Calculated properties

Formula; Space group; System; Functional; Result; lab value
Tl2Pb2S3; C2/m; -; r2SCAN+rVV10; "lattice constant a 13.94 Å; lattice constant b 4.144 Å; lattice constant c 6.765 Å; density 7.842 g/cm³; mean distance to the nearest neighbour 2.779 Å; β of the conventional cell 94.97 °"; -
Ca3N2; P-3m1; -; HSE06; "lattice constant a 3.872 Å; lattice constant c 6.638 Å; density 2.857 g/cm³; mean distance to the nearest neighbour 2.414 Å; shortest distance from Ca to its first shell of neighbours 2.334 Å; longest distance from Ca to its first shell of neighbours 2.733 Å"; Ca3N2 (β, pseudohexagonal): density 2.67 g/cm³ (theoretical density)
BiAgCs2Br6 double perovskite; -; -; HSE06; "lattice constant a 11.41 Å; density 4.745 g/cm³; mean distance to the nearest neighbour 3.089 Å; shortest distance from Bi to its first shell of neighbours 2.852 Å; longest distance from Bi to its first shell of neighbours 2.852 Å"; a = 11.27 Å (cubic double perovskite, single crystal, single-crystal X-ray diffraction)
Be4CdTe5; I-4m2; -0.8% uniaxial strain along [001]; HSE06; "lattice constant a 4.085 Å; lattice constant c 29.40 Å; density 5.324 g/cm³; mean distance to the nearest neighbour 2.486 Å; shortest distance from Be to its first shell of neighbours 2.444 Å; longest distance from Be to its first shell of neighbours 2.464 Å"; -